First-principles data

We ran mBEEF on Ge2SeS (No. 8) (remark: doubtful: it includes the strain energy of another functional's geometry) and found that its mixing enthalpy with respect to R-3m GeSe and R-3m GeS is 0.999 meV atom⁻¹.
We ran HSE on cadmium manganese selenide (CdMnSe2) (No. 25) (remark: not the ground state) and found that its volume per atom is 28 A^3/atom.
We ran r²SCAN on barium calcium beryllium antimonide (BaCaBeSb2) (No. 36) and found that its volume per atom is 30 A^3/atom.
When Si3CN4 (No. 6) is calculated with GGA-PBEsol, the aggregate compressional wave velocity VP is 9.652 km s⁻¹, the speed of sound (shear waves, polycrystal) is 5.765 km s⁻¹ and the Debye temperature ΘD from the average sound velocity is 864.2 K.
When zirconium tungsten selenide (ZrWSe4) (No. 10) (lattice fixed to that of ZrTiSe4) is calculated with HSE, the calculated VBM–CBM gap is 0.0 eV.
We ran MACE-MPA-0+D3(BJ) (machine-learned potential) on BaSrS2O8 (R-3) and found that its arithmetic mean of the Voigt and Reuss shear moduli is 22.12 GPa, its E_VRH is 56.73 GPa, its stiffness matrix element C11 is 78.03 GPa, its stiffness matrix element C12 is 35.03 GPa, its stiffness matrix element C13 is 33.34 GPa and its stiffness matrix element C33 is 46.70 GPa.
We ran PET-OMAD-S (machine-learned potential) on CuAlCl4 (I-4) and found that its volume per atom is 25 A^3/atom. In the lab, CuAlCl4 (Pna21) shows a volume of 25.06 Å³/atom (293 K, diffraction).
When berndtite (stannic sulfide) (No. 164) (biaxial ε∥ = -1.6%, (10-10) plane) is calculated with BEEF-vdW, the lowest zone-center optical phonon frequency (negative if imaginary) is 186.2 cm-1.
We ran r²SCAN on indium titanium oxide (In2Ti2O7) (No. 12) (ε_biax = -3% in the (001) plane, all other strains zero) and found that its lowest zone-center optical phonon frequency (negative if imaginary) is 76.56 cm-1.
We ran GGA-PBEsol on gallium aluminum nitride (GaAl2N3) (No. 119) (biaxial ε∥ = -2%, (001) plane) and found that its lowest zone-center optical phonon frequency (negative if imaginary) is 205.2 cm-1, its κl,avg (300 K) is 135.0 W m-1 K-1, its basal-plane (⊥ c) lattice thermal conductivity at T = 300 K is 160.2 W m-1 K-1 and its average lattice thermal conductivity of the isotopically pure crystal at 300 K is 142.0 W m-1 K-1.
When BaSrAl2Ga2O8 (No. 147) (biaxial ε∥ = +0.5%, (0001) plane) is calculated with GGA-PBEsol, the elastic strain energy is 0.478 meV atom⁻¹ and the direction-averaged in-plane stress σip (positive for tension) is 1.092 GPa.
We ran r²SCAN on zirconium titanium niobium germanide (Zr4TiNb3Ge4) (No. 121) and found that its density of states within about 0.4 eV of the Fermi energy is 0.516 states/eV per atom and its highest Γ-point phonon frequency of the simulation cell is 315.6 cm-1.
We ran HSE06+BSE on La2S2BrI (No. 25) (remark: doubtful) and found that its Eb^exc of the direct-exciton ground state is 0.692 eV, its E_opt (first bright exciton) is 3.304 eV and its refractive index n at 589 nm with electron-hole interaction is 2.266.
We ran r²SCAN on MnCo2Zn4 intermetallic (No. 166) and found that its unit-cell edge length a is 4.141 angstrom, its lattice parameter c is 18.20 angstrom, its volumetric mass density is 8.005 g/cm3 and its average nearest-neighbor distance is 2.490 angstrom.
When magnesium copper indium selenide (Mg2CuInSe4) (No. 121) is calculated with evGW@r2SCAN, the calculated VBM–CBM gap is 1.8 eV.
We ran GGA-PBEsol on beryllium mercury telluride (Be3HgTe4) (No. 215) (biaxial ε∥ = -1.5%, (110) plane) (remark: doubtful) and found that its ε(0) is 11.